Within DFT-LDA, selenium substituting for phosphorus (Se_P) (3-fold site) in Al5BN4P2 [P3m1, trigonal] (1 in 8) is found to have a length of lattice vector a of 3.152 Å, a cell length c of 16.53 Å, an average nearest-neighbor distance at the 3-coordinate dopant site of 2.118 Å and a change in average atomic volume of 0.932 %.

TaAs [I41md, tetragonal] was studied in DFT (r2SCAN), where its length of lattice vector a equals 3.442 Å, its cell length c equals 11.75 Å, its mass density equals 12.21 g/cm^3, its average nearest-neighbour interatomic distance equals 2.613 Å and its minimum nearest-neighbour distance equals 2.613 Å. In the lab, it shows a = 3.431, c = 11.625 Å.